DFT results

Experiment gives undoped In2S3 (β, I41/amd) a band gap of 2.0 eV (direct). We ran RS-DDH on an yttrium dopant on an indium site in corundum-type indium sulfide (6.25% Y) and found that its computed largest gap near EF is 1.622 eV and its computed energy separation between the highest filled and lowest empty states is 1.622 eV.

We ran HSE06 hybrid DFT on the (110) surface of Sc4ZrAg5 (P4/mmm) (7.1 Å film) (remark: doubtful: it includes the strain energy of another functional's geometry) and found that its E_surf is 1.28 J/m².

We ran DFT (PBEsol) on the Pd2Sr2Ba (100) surface (Cmc21, #36) (4.5 Å film) and found that its E_surf is 0.56 J/m².

We ran DFT (PBEsol) on the NbTaHf (11-20) surface (P3m1, #156) (4.7 Å film) and found that its E_vac − EF is 4.42 eV.

When Co2Si3Ge (Pn-3m, #224) is calculated with DFT (PBEsol), the D(E) averaged from about 0.4 eV below to about 0.4 eV above EF is 0.351 states/eV per atom, the maximum phonon frequency at Γ (simulation cell) is 360.4 cm⁻¹ and the ΔE_mix vs. Fm-3m CoSi2 and Fm-3m CoGe2 is 33.67 meV per atom.

When the (11-20) surface of Hf3ZrC2N2 (R3m) (6.5 Å film) is calculated with r2SCAN meta-GGA, the E_surf is 3.35 J/m².

In the lab, AlPt2 (Pmma) shows a formation enthalpy of -264 kJ/mol (quoted from the de Boer 1988 and Pretorius 1991 compilations). When AlPt2 (Pnma, #62) is calculated with r²SCAN+SOC (remark: doubtful: it includes the strain energy of another functional's geometry), the formation energy per atom is -0.86 eV atom⁻¹.

When a gallium dopant on a germanium site (next to 4 Ni, 4 Pd and 1 Ti) in Ni2PdTiGe2 (P4mm, #99) (1 in 8) is calculated with HSE12, the D(E) averaged from about 0.4 eV below to about 0.4 eV above EF is 0.292 states/eV per atom, the spin polarization around the Fermi energy is 4.80 %, the net spin magnetic moment per cell is 8.798 Bohr magnetons and the largest local spin magnetic moment μ_spin is 0.985 Bohr magnetons.

We ran DFT-LDA on Ti4SiCN (Cmc21, #36) and found that its volume is 11.8 Å^3/atom.

We ran r2SCAN meta-GGA on Ta substituting for Hf (site 1 of 2) in Sr3CaHf4O12 (Pm) (1 in 8) and found that its net spin magnetic moment per cell is 1 Bohr magnetons and its largest local spin magnetic moment μ_spin is 0.404 Bohr magnetons.

When a sheet of Sn2SSe3 (Pmn21, #31) (2 layers) is calculated with HSE06+D3, the computed energy gap is 1.48 eV.

We ran HSE06 hybrid DFT on the AlAgMg2S4 (100) surface (I-42m, #121) (5.7 Å film) and found that its average nearest-neighbor distance ⟨dNN⟩ is 2.279 angstrom, its z_max − z_min of the slab's atomic positions is 5.728 angstrom and its shortest interatomic contact is 2.167 angstrom.